r²SCAN predicts that orthorhombic Ag5Pd4 [Immm] (-1.5% (100) biaxial strain) has a volume of 15.9 Å³/atom. BEEF-vdW predicts that monoclinic C2H6N4Se2 [P2_1/c] (at p = 4.5 GPa) has a volume of 10.2 Å³/atom. CHGNet 0.3.0+D3(BJ) (machine-learned potential) predicts that triclinic C20H14F4O4 [P-1] (remark: doubtful: it relaxed to a cell whose proportions differ from the given one's by over 8%) has a volume of 10.0 Å³/atom. Experiment gives it a volume of 10.56 Å³/atom (203 K, diffraction). r²SCAN predicts that Y4PdNi2Zn [R-3m] has a volume of 20.6 Å³/atom. r²SCAN predicts that tetragonal Ag2BaGeSi [I4mm] has a volume of 22.3 Å³/atom. r2SCAN+D3(BJ) predicts that triclinic As4O7S [P-1] has a volume of 16.2 Å³/atom. MACE-MPA-0 (machine-learned potential) predicts that rhombohedral S3Sc3Se3Y [R3] has a volume of 23.9 Å³/atom. LDA gives rhombohedral AsBrC [R3m] (-1.5% (0001) biaxial strain) a volume of 24.2 Å³/atom. SCAN predicts that cubic Sc3Sn [Pm-3m] has a volume of 22.7 Å³/atom. r²SCAN gives Ti5Ru6Al [Immm] a volume of 14.2 Å³/atom. PET-OMat-S (machine-learned potential) gives trigonal CrLiSe2 [P-3m1] a volume of 18.5 Å³/atom. r2SCAN+D3(BJ) predicts that monoclinic C5H10N2O6 [P2_1] (at p = 4 GPa) has a volume of 7.5 Å³/atom. As measured, C5H10N2O6 (P21) at ambient pressure has a volume of 9.01 Å³/atom (80 K, diffraction). HSEsol gives NbPt [Pmma] a volume of 15.7 Å³/atom. PBEsol predicts that AlB2-type B2Cr (-1% uniaxial deformation along [0001]) has a volume of 7.4 Å³/atom. Experimentally, unstrained B2Cr (P6/mmm) has a volume of 7.82 Å³/atom (diffraction). PET-OMat-S (machine-learned potential) gives orthorhombic PRh3Sr4 [Pmm2] a volume of 27.4 Å³/atom. EAM (force field) predicts that orthorhombic Ag3Pt5 [Amm2] has a volume of 15.2 Å³/atom. PBEsol predicts that Ti2Co4CuNi [P4/mmm] (at 10 GPa) has a volume of 10.8 Å³/atom. PET-OMat-S (machine-learned potential) gives BaBe2CdB2O6F2 [P-3] a volume of 11.3 Å³/atom. rev-vdW-DF2 predicts that monoclinic ordered BiPSe2Te0.25S0.75 [Pm] has a volume of 25.6 Å³/atom. LDA predicts that tetragonal AgPt3Zn2 [P4/mmm] has a volume of 14.1 Å³/atom. HSE06 predicts that BaCo3Ni2 [P6/mmm] (remark: doubtful: the cell isn't fully relaxed) has a volume of 16.5 Å³/atom. PBEsol predicts that HfTiPd2Ni2Al2 [Pmn21] (-1% biaxial strain in the (001) plane) has a volume of 14.2 Å³/atom. PET-OMat-S (machine-learned potential) predicts that AlCNb2 MAX phase has a volume of 14.8 Å³/atom. MS-B86bl gives cubic perovskite BaO3Pb a volume of 16.4 Å³/atom. Experiment gives BaO3Pb (C2/m) a volume of 15.47 Å³/atom (diffraction).